Calculated properties

Compound & Space group & System & Functional & Remark & Result & experiment \\
\hline
Hg$_2$GeSiAs$_4$ & I$\bar{4}$ & uniaxial ε_[001] = +2%, ε$_⊥$ = 0 & DFT-HSE06 & - & calculated band gap 0.00 eV & - \\
Pt6Zn2N & P4/mmm & - & DFT-PBEsol & - & E$_{form}$ 0.05 eV atom⁻¹ & - \\
Na2MnO2 & P-3m1 & - & DFT-PBEsol & - & DOS within ~0.2 eV of E$_F$ 0.467 states/eV per atom; spin polarisation near the Fermi level 82.64 %; largest single-site spin moment (m$_{max}$) 3.661 Bohr magnetons & - \\
InCu$_2$Sb & R$\bar{3}$m & - & r2SCAN+rVV10 & - & cell volume per atom 19.0 Å³ per atom & - \\
YGaN$_2$ & R3m & - & PET-OMat-S (machine-learned potential) & without LO-TO splitting & highest-frequency Γ mode without LO–TO splitting 651 cm-1 & - \\
Cd$_5$HgS$_4$Te$_2$ & P3m1 & - & vdW-DF3-opt1 & - & cell volume per atom 27.9 Å³ per atom & - \\
calcium carbide-III & - & - & DFT-r2SCAN & - & cell volume per atom 16.2 Å³ per atom & CaC2 (P-1): volume = 16.32 Å³/atom (diffraction) \\
Ir2ZnGe & P4/mmm & - & rev-vdW-DF2 & - & cell volume per atom 14.1 Å³ per atom & - \\
InAl3Bi4 & P3m1 & - & rev-vdW-DF2 & without LO-TO splitting & highest-frequency Γ mode without LO–TO splitting 276 cm-1 & - \\
AlGaO2 & Cc & - & DFT-PBEsol & - & E$_{form}$ -2.04 eV atom⁻¹ & - \\
K3SbTe3 & R3m & - & MACE-MPA-0 (machine-learned potential) & - & bulk modulus K 11 GPa & - \\
Bi$_3$AsS$_6$ & R3m & - & r2SCAN+D3(BJ) & - & effective mass of electrons 0.33 m_e & - \\